DFT results

Compound; Space group; System; Method; Remark; Result; expt.
Ti3Mo2Si3B; P6_3/mcm, no. 193; -; PBEsol, Reuss's bound at 300 K; -; bulk modulus in the Reuss approximation at 300 K calculated with the PBEsol functional 196.8 GPa; -
CsNi2Te2; I4/mmm; -; r²SCAN; -; total magnetic moment per atom 0.0 μ_B/atom; -
Lu4PbC2Sb; P-6m2, no. 187; -; r2SCAN+rVV10; -; total magnetic moment per atom 0.0 μ_B/atom; -
Ra2Pd2Hg; Immm, no. 71; -; r²SCAN; -; "crystallographic density D_x 9.72 g/cc; energy above the convex hull of competing phases 51 meV atom⁻¹; cohesive energy 2.80 eV per atom; D(E_F) 0.65 per eV per atom"; -
Ni3CdInS2; R-3m; -; r²SCAN; -; "minimum over directions of the r2SCAN phonon-limited resistivity ρ at 300 K 11.66 μΩ-cm; resistivity ratio of the least conductive to the most conductive direction at the r2SCAN level 3; electrical resistivity due to phonon scattering at 77 K, calculated with Ziman's formula and the r2SCAN functional 2.31 μΩ-cm; phonon-limited (1/ρ)(dρ/dT) at T = 300 K from r2SCAN 0.38 % per K; Drude relaxation time at 300 K 22.3 fs; Drude plasma frequency calculated with r2SCAN 3.83 eV"; -
PaIr2B2C; I4/mmm, no. 139; -; r²SCAN; -; "crystallographic density D_x 14.38 g/cc; energy above the convex hull of competing phases -34 meV atom⁻¹; cohesive energy 7.42 eV per atom; D(E_F) 0.50 per eV per atom"; -
ordered Ba0.5Sr0.5Pd2; F-43m, no. 216; -; r²SCAN; -; "crystallographic density D_x 8.64 g/cc; energy above the convex hull of competing phases 15 meV atom⁻¹; cohesive energy 4.01 eV per atom; D(E_F) 0.26 per eV per atom"; -
CsTe2; C2; -; HSE; -; calculated band gap E_g 1.1 eV; -
(NO)(BF4); C2; -; rev-vdW-DF2; -; total magnetic moment per atom 0.0 μ_B/atom; -
BaPd3Zn2; Cmmm, no. 65; -; r²SCAN; -; formation energy -0.6 eV per atom; -
Li2PNS2; Cmc2_1, no. 36; -; r²SCAN; -; atomic volume 16 Å³ per atom; -
TlAu3S2; P-3m1, no. 164; -; r2SCAN+rVV10; -; atomic volume 25 Å³ per atom; -
K2Ra; P6_3/mmc, no. 194; -; r²SCAN; -; atomic volume 75 Å³ per atom; -
BaHg2Sn2; I4/mmm, no. 139; wavelength: 800, thickness: 10; PBEsol, from the optical spectrum; -; intraband plasma frequency 4.00 eV; -
KSbP2S6; P21; start: r²SCAN; GW (G0W0 from r2SCAN); -; calculated band gap E_g 3.6 eV; band gap 2.9 eV (powder, 295 K, UV-vis diffuse reflectance)
NaAg3Te4; Pnma, no. 62; -; r2SCAN+rVV10 with independent particles and HSE06's gap, where absorption reaches 1 per μm; by direct transitions alone, 0.30 eV above the indirect gap; absorption onset (α = 1 μm⁻¹) 1.28 eV; -
LiScSe2; I4_1/amd, no. 141; -; r²SCAN; -; optical permittivity ε_opt 7.83; -
Li4HgP2; R-3m, no. 166; -; HSE; -; calculated E_g (direct) 2.19 eV; -
La3InO6; Cmc2_1, no. 36; -; r²SCAN; -; "optical permittivity ε_opt 4.21; wavenumber of the lowest optical phonon at the Γ point 57 1/cm; highest zone-centre vibrational frequency including the LO shift 610 1/cm; mean wavenumber of the polar vibrational modes 201 1/cm"; -
Ca7Tl2N2Te; Cmmm, no. 65; -; r2SCAN+rVV10; -; atomic volume 23 Å³ per atom; -
Na3Li3Te2F2; R-3m, no. 166; -; HSE06+D3; -; atomic volume 16 Å³ per atom; -
ScZnGa2; P4/mmm; -; r²SCAN; -; total magnetic moment per atom 0.0 μ_B/atom; -
Na2MgSn; P6_3/mmc, no. 194; -; r2SCAN+rVV10; -; "crystallographic density D_x 2.88 g/cc; cohesive energy 2.17 eV per atom"; -
NaPdH; P4/mmm, no. 123; -; phonons alone in PBEsol, at 300 K; -; electron mean free path at 300 K 34.6 nm; -
Bi4SnTe7; P-3m1, no. 164; -; HSE; -; calculated E_g (direct) 0.81 eV; -
LiIn2SbSe2; I-4m2, no. 119; -; r2SCAN+rVV10; -; "electron effective mass for density of states calculations 0.09 m_0; m*_e along the lightest axis 0.09 m_0; m*_e along the heaviest axis 0.11 m_0; energy separation to the next conduction band at the CBM 2.33 eV; DOS effective mass m_d* for holes 1.53 m_0; minimum eigenvalue of the hole effective-mass tensor 0.36 m_0"; -
Ba2CaUO6; Fm-3m, no. 225; -; r²SCAN; -; atomic volume 16 Å³ per atom; -
AgSbSeS; F-43m, no. 216; -; r²SCAN; -; atomic volume 23 Å³ per atom; -
RbNa2TbCl6; R3; -; GGA-PBEsol; -; "maximum longitudinal piezoelectric constant e_33 0.25 C m⁻²; maximum longitudinal piezoelectric strain coefficient 14.9 pC/N; largest g_33 over all crystal orientations 221.2 mV m/N; largest shear piezoelectric strain constant 16.1 pC/N; hydrostatic piezoelectric strain constant 8.2 pC/N; maximum electromechanical coupling coefficient k_t² 4.1 %"; -
Mn3As2; P-3m1; -; HSE; -; calculated band gap E_g 0.5 eV; -
PbBi2O6; P-31m, no. 162; -; r2SCAN+rVV10; -; "crystallographic density D_x 8.44 g/cc; energy above the convex hull of competing phases 89 meV atom⁻¹; cohesive energy 3.85 eV per atom"; -
LiMg2AlTe4; I-4; -; HSE; -; calculated band gap E_g 3.1 eV; -